Simulation summary

- ZnTe (P6422), I substituting for Te, 1 in 12: PBEsol computed maximum bandgap in the neighbourhood of the Fermi energy 0.606 eV, computed HOMO-LUMO energy gap ΔEHL 0.000 eV [measured: undoped ZnTe (F-43m): band gap = 2.28 eV (298 K)]
- hexagonal zinc metatitanate, Bi-on-Ti substitution (Bi(Ti)), 1 in 8: LDA computed maximum bandgap in the neighbourhood of the Fermi energy 1.567 eV, computed HOMO-LUMO energy gap ΔEHL 0.065 eV [measured: undoped ZnTiO3 (R-3): band gap = 3.1 eV]
- Pb3ZrTi2O9 (Pm), Bi substituting for Pb (4-fold site), 1 in 6: HSE06 computed maximum bandgap in the neighbourhood of the Fermi energy 3.021 eV, computed HOMO-LUMO energy gap ΔEHL 0.000 eV
- In4Te2SeS (No. 156), Bi-on-Se substitution (Bi(Se)), 1 in 4: PBE+D3(BJ) computed maximum bandgap in the neighbourhood of the Fermi energy 0.272 eV, computed HOMO-LUMO energy gap ΔEHL 0.000 eV
- lithium borocarbide (LiBC) (No. 194), Ag-on-Li substitution (Ag(Li)), 1 in 18: HSE06@PBE computed maximum bandgap in the neighbourhood of the Fermi energy 1.446 eV, computed HOMO-LUMO energy gap ΔEHL 1.446 eV
- lithium fluoride (LiF): PBEsol computed maximum bandgap in the neighbourhood of the Fermi energy 9.088 eV, computed HOMO-LUMO energy gap ΔEHL 9.088 eV [measured: band gap = 13.7 eV (single crystal, direct)]
- W2S3Te (No. 156), neutral vacancy on the S sublattice (V(S)) (site 2 of 3), 24-atom cell: optB88-vdW computed maximum bandgap in the neighbourhood of the Fermi energy 0.357 eV, computed HOMO-LUMO energy gap ΔEHL 0.357 eV
- GaB2P3 (No. 4): PBE computed maximum bandgap in the neighbourhood of the Fermi energy 0.262 eV, computed HOMO-LUMO energy gap ΔEHL 0.262 eV
- CdZn5S4Se2 (No. 156): HSE06@PBE computed maximum bandgap in the neighbourhood of the Fermi energy 2.276 eV, computed HOMO-LUMO energy gap ΔEHL 2.276 eV
- InAl3P4 (No. 121), neutral In-on-Al antisite defect (In(Al)) (site 1 of 2), 32-atom cell: HSE06 computed maximum bandgap in the neighbourhood of the Fermi energy 2.332 eV, computed HOMO-LUMO energy gap ΔEHL 2.332 eV
- As2Se3, sheet: LDA computed maximum bandgap in the neighbourhood of the Fermi energy 0.596 eV, computed HOMO-LUMO energy gap ΔEHL 0.596 eV
- Sn2PtS6 (No. 164), neutral S-on-Sn antisite defect (S(Sn)), 36-atom cell: PBE0@PBE (remark: doubtful: the step to a band edge, which was taken from another method's bands, may not hold here) computed maximum bandgap in the neighbourhood of the Fermi energy 2.042 eV, computed HOMO-LUMO energy gap ΔEHL 2.042 eV
- TiSn2SSe5 (No. 156), neutral vacancy on the S sublattice (V(S)), 36-atom cell: r²SCAN+rVV10 computed maximum bandgap in the neighbourhood of the Fermi energy 0.369 eV, computed HOMO-LUMO energy gap ΔEHL 0.369 eV
- β-gallium(III) oxide, P-on-O substitution (P(O)) (site 1 of 3), 1 in 18: PBE computed maximum bandgap in the neighbourhood of the Fermi energy 1.319 eV, computed HOMO-LUMO energy gap ΔEHL 0.000 eV [measured: undoped Ga2O3 (beta, monoclinic, C2/m): band gap = 4.6 eV (powder, 300 K, diffuse reflectance)]
- Zn2SSe (P3m1), neutral S vacancy (site 1 of 2), 32-atom cell: PBE computed maximum bandgap in the neighbourhood of the Fermi energy 1.543 eV, computed HOMO-LUMO energy gap ΔEHL 1.543 eV
- ZrTiP2Cl2, Bi-on-Ti substitution (Bi(Ti)) in a sheet, 1 in 6: r²SCAN+D3(BJ) computed maximum bandgap in the neighbourhood of the Fermi energy 0.661 eV, computed HOMO-LUMO energy gap ΔEHL 0.306 eV
- In2GeSiO7 (No. 8): mBJ computed maximum bandgap in the neighbourhood of the Fermi energy 4.680 eV, computed HOMO-LUMO energy gap ΔEHL 4.680 eV
- Li2TaNbO6 (R3), Cd substituting for Li (site 1 of 2), 1 in 8: PBE computed maximum bandgap in the neighbourhood of the Fermi energy 3.095 eV, computed HOMO-LUMO energy gap ΔEHL 0.000 eV
- BiSbSeTe2 (No. 1), neutral vacancy on the Te sublattice (V(Te)) (site 4 of 4), 30-atom cell: HSE06 computed maximum bandgap in the neighbourhood of the Fermi energy 0.503 eV, computed HOMO-LUMO energy gap ΔEHL 0.503 eV
- NaLiAl2O4 (No. 12): PBEsol computed maximum bandgap in the neighbourhood of the Fermi energy 5.565 eV, computed HOMO-LUMO energy gap ΔEHL 5.565 eV
- CaFCl (No. 194), neutral vacancy on the F sublattice (V(F)), 24-atom cell: PBE+D3 (remark: doubtful: a missing or small moment may come from starting with too little spin, or none) computed maximum bandgap in the neighbourhood of the Fermi energy 4.918 eV, computed HOMO-LUMO energy gap ΔEHL 0.000 eV
- Na4Li2MnCl8 (No. 139): r²SCANh computed maximum bandgap in the neighbourhood of the Fermi energy 5.196 eV, computed HOMO-LUMO energy gap ΔEHL 5.196 eV, maximum atom-resolved spin moment 4.501 Bohr magnetons
- GeSi5 (No. 2), P-on-Ge substitution (P(Ge)), 1 in 4: GFN1-xTB (tight binding) computed maximum bandgap in the neighbourhood of the Fermi energy 0.370 eV, computed HOMO-LUMO energy gap ΔEHL 0.000 eV
- GeSi2N4 (No. 11): HSE06@PBE computed maximum bandgap in the neighbourhood of the Fermi energy 5.014 eV, computed HOMO-LUMO energy gap ΔEHL 5.014 eV
- Sr2LaRuO6 (R-3): r2SCAN (remark: not the ground state) computed maximum bandgap in the neighbourhood of the Fermi energy 1.083 eV, computed HOMO-LUMO energy gap ΔEHL 1.083 eV
- MgZnO2 (No. 156), neutral Zn-on-Mg antisite defect (Zn(Mg)) (site 2 of 2), 32-atom cell: HSE06 computed maximum bandgap in the neighbourhood of the Fermi energy 3.263 eV, computed HOMO-LUMO energy gap ΔEHL 3.263 eV [measured: MgZnO2 (alloy, P63mc): band gap = 4.5 eV (film)]
- corundum-type indium(III) oxide (No. 167), Sn-on-In substitution (Sn(In)), 25% Sn: PBE computed maximum bandgap in the neighbourhood of the Fermi energy 0.678 eV, computed HOMO-LUMO energy gap ΔEHL 0.000 eV [measured: undoped In2O3 (corundum (α), R-3c): optical gap = 3.7 eV]
- Bi3SbSe6, two-dimensional crystal: HSE06@PBE computed maximum bandgap in the neighbourhood of the Fermi energy 1.218 eV, computed HOMO-LUMO energy gap ΔEHL 1.218 eV
- SiGe (No. 160), Al-on-Si substitution (Al(Si)) (next to 1 Ge and 3 Si), under +0.5% of biaxial strain in the (0001) plane ({111} on the underlying cubic axes), 1 in 16: r2SCAN computed maximum bandgap in the neighbourhood of the Fermi energy 0.631 eV, computed HOMO-LUMO energy gap ΔEHL 0.000 eV [measured: Si0.5Ge0.5 (alloy, amorphous): optical gap = 1.45 eV (film, hydrogenated a-Si,Ge:H, about 50 at.% Ge, glow discharge, Tauc plot)]
- KRbAl2Ge2O8 (P3), H substituting for O (site 3 of 4), 12.5% H: HSE06 computed maximum bandgap in the neighbourhood of the Fermi energy 2.478 eV, computed HOMO-LUMO energy gap ΔEHL 1.296 eV, net spin magnetic moment per cell 1 Bohr magnetons, maximum atom-resolved spin moment 0.305 Bohr magnetons
- Sb2SeTe2, two-dimensional crystal: MS2 computed maximum bandgap in the neighbourhood of the Fermi energy 0.841 eV, computed HOMO-LUMO energy gap ΔEHL 0.841 eV
- NaLiTa2O6 (No. 146), Mg-on-Na substitution (Mg(Na)), 1 in 4: PBE computed maximum bandgap in the neighbourhood of the Fermi energy 3.235 eV, computed HOMO-LUMO energy gap ΔEHL 0.000 eV